Calculated properties

[HSE] Ca2MoWO8 [P2/c], superlattice, 2/2 stacking: computed band-gap energy = 5.2 eV
[OFR2] LaYScGaC [Pmm2], 2 + 2 superlattice: computed band-gap energy = 0.0 eV
[r²SCAN+rVV10] Sr2GaNbO6 [Fm-3m]: computed band-gap energy = 3.8 eV [lab value: Sr2GaNbO6 (I4/m): band gap = 3.8 eV (powder, diffuse reflectance)]
[HSE] CoCu3 [I4/mmm]: computed band-gap energy = 0.0 eV
[r²SCAN] Cu2AuGaSe2S2 [Fmm2], 1 + 1 superlattice: computed band-gap energy = 0.0 eV
[GAM] Sr2Zn2In4SnPb [P4mm], superlattice, 1/1 stacking: computed band-gap energy = 0.0 eV
[r²SCAN] Ta2Pd5Ir5 [P2/m], superlattice, 1/1 stacking: computed band-gap energy = 0.0 eV
[DFT-LDA] B2 VRu: computed band-gap energy = 0.0 eV [lab value: band gap = 0 eV (CsCl type, a metal, no gap)]
[vdW-DF2] Al2Te3 [I4_1md]: computed band-gap energy = 1.9 eV [lab value: Al2Te3 (phase not stated): band gap = 2.5 eV]
[WC] AlB2-type MgB2 [P6/mmm]: computed band-gap energy = 0.0 eV [lab value: band gap = 0 eV (a metal, no gap)]
[HSE] Ge2STe [Pm]: computed band-gap energy = 0.3 eV
[r²SCAN] Zn2SiGeP2Sb2 [P1], superlattice, 2/2 stacking: computed band-gap energy = 0.9 eV
[HISS+SOC] LuOBr, free-standing 2D crystal, 2L, parallel, top-layer Br over bottom-layer Lu: computed band-gap energy = 5.4 eV
[BLYP] Mg4Co2Zn3Cd3 [R-3m], superlattice, 1/1 stacking: computed band-gap energy = 0.0 eV
[HSE] Pd2Pt2CoNi [P2_1/m], superlattice, 2/2 stacking: computed band-gap energy = 0.0 eV
[GGA-PBEsol] Sc2Ag2Cu2InGa [P-4m2], superlattice, 1/1 stacking: computed band-gap energy = 0.0 eV